Computed values

LDA predicts that hcp gold in P6$_{3}$/mmc, hexagonal (+1.6% biaxial strain in the (11-20) plane, other dimensions held) (remark: doubtful) has a density of states within about 0.2 eV of the Fermi energy of 0.318 states/eV per atom.
SevenNet-l3i5 (machine-learned potential) gives ZrTiN2 in P4/mmm (+0.5% biaxial strain in the (110) plane) a mean atomic volume of 11.2 A^3/atom.
B3LYP gives HfO$_{2}$ (hafnium oxide) in Pbcn, orthorhombic (at 6 GPa) a calculated direct band gap of 6.897 eV. In the lab, HfO2 (monoclinic, P21/c) at ambient pressure shows a smallest direct gap of 5.61 eV (powder, 300 K, diffuse reflectance).
PW91 gives rock salt lithium chloride (at 3 GPa) (remark: doubtful) a hole conductivity effective mass (directional harmonic mean) of 1.087 m₀.
PBEsol gives Sc$_{6}$YN$_{7}$ in R$\bar{3}$m, rhombohedral a calculated density of 4.681 g cm⁻³, a mean distance to the closest neighbouring atom of 2.255 Å, a lattice constant a of 3.199 Å, a unit-cell parameter c of 54.86 Å and a ⟨d⟩ from the Y site to its 6 NNs of 2.350 Å.
LDA predicts that MoFeGa$_{2}$Ge$_{2}$ in P$\bar{4}$m2, tetragonal (+1.6% uniaxial strain along [100], other dimensions held) has a net magnetization of 0.33 μB per atom.
PBEsol gives Mg$_{3}$CdZn$_{4}$O$_{8}$ in Pm, monoclinic (+1% uniaxial strain along [001]) a lattice constant a of 5.633 Å, a cell length b of 3.264 Å, a unit-cell parameter c of 10.98 Å, a calculated density of 4.809 g cm⁻³, a mean distance to the closest neighbouring atom of 1.983 Å and a shortest Mg–neighbor distance in the first coordination shell of 1.961 Å.
PET-OMat-S (machine-learned potential) gives Mg2PdZn in P4/mmm (-3% uniaxial strain along [110], other dimensions held) a strain energy of 6.398 meV atom⁻¹ and an applied uniaxial stress (σ > 0 for tension) of -4.152 GPa.